First-principles data

Measurements on PtTi (Pm-3m) find a volume of 16.26 Å³/atom (diffraction). At the EAM (force field) level, B2 PtTi shows an average volume per atom of 16.7 A^3/atom.

According to rev-vdW-DF2, Se<sub>5</sub>Sn<sub>4</sub>Te<sub>3</sub>Zn<sub>4</sub> (Cmm2, no. 35) (58% unlike-species pairs, Cmm2 ordering) has a density of states N(E) averaged over approximately E<sub>F</sub> ± 0.4 eV of 0.137 states/eV per atom.

At the LDA level, Bi<sub>2</sub>CaS<sub>4</sub> (R-3m, no. 166) shows an electron band mass of 0.22 m0.

At the PBEsol level, HfIrSi (P-62m, no. 189) shows an average volume per atom of 15.4 A^3/atom.